Simulation summary

Compound	Space group	Case	measured	Method	Remark	Result
WMoS4	-	sheet, +3.2% uniaxial strain along a shortest lattice vector	-	GFN1-xTB (tight binding)	-	calculated smallest direct gap 1.575 eV
tetragonal Pb8SnSiGe2	#139	-	-	DFT-LDA	without LO-TO splitting	highest zone-center phonon 175 cm-1
rhombohedral Hf3ZrMoWN6	#146	(0001) biaxial strain, ε = +1.2%	-	r2SCAN meta-GGA	-	strain normal to the (0001) plane -0.738 %
rhombohedral TiTaB2	#166	at the lattice parameters of TiTaC2	-	DFT (PBE)	-	mean distance to the nearest neighbour 2.195 Å; mean distance from the B site to its 6 nearest neighbours 2.206 Å
rhombohedral AuAg3In	#160	under biaxial strain of +1.5% in the (0001) plane, other dimensions fixed	-	rSCAN	-	calculated band gap 0.0 eV
WMo2	Fmmm	-	-	r2SCAN meta-GGA	-	density of states within about 0.2 eV of the Fermi level 0.483 states/eV per atom; mean Fermi velocity 8.234 10⁵ m/s
cubic NaI	#225	(001) biaxial strain, ε = +1.2%	unstrained NaI (Fm-3m): band gap = 5.8 eV	GW (G₀W₀@LDA)	-	calculated band gap 5.6 eV
orthorhombic NaOH	#57	(010) biaxial strain, ε = +1.5%	-	DFT (PBE)	-	electron effective mass 0.43 m_e
orthorhombic IrMn	#65	-	-	DFT-LDA	not the ground state	density of states within about 0.2 eV of the Fermi level 1.000 states/eV per atom; mean Fermi velocity 4.444 10⁵ m/s; spin polarisation near the Fermi level 11.89 %; largest spin moment on one atom 3.242 μB
La11Ni4In9	Cmmm	+3.38% shear strain between [001] and [010]	-	vdW-DF-C09	-	density of states within about 0.4 eV of the Fermi level 0.730 states/eV per atom
vacancy-ordered double perovskite Cs2PbCl6	Fm-3m	-	volume = 31.38 Å³/atom (diffraction)	DFT (PBE)	-	volume 35 Å³/atom
monoclinic Al6N5As	#8	-	-	DFT (PBEsol)	-	formation energy -1.1 eV/atom
orthorhombic Ga2TeS	#46	(001) biaxial strain, ε = -0.75%	-	DFT (PBE)	-	energy relative to the unstrained cell 0.413 meV/atom; mean in-plane stress, positive in tension -0.317 GPa
hexagonal KGe3VO9	#188	-	-	PBE+U	-	volume 15 Å³/atom
tetragonal RhCuAl4	#123	-	-	r2SCAN meta-GGA	-	volume 16 Å³/atom
orthorhombic HfSiW2O10	#25	-	-	DFT (PBEsol)	-	calculated band gap 0.0 eV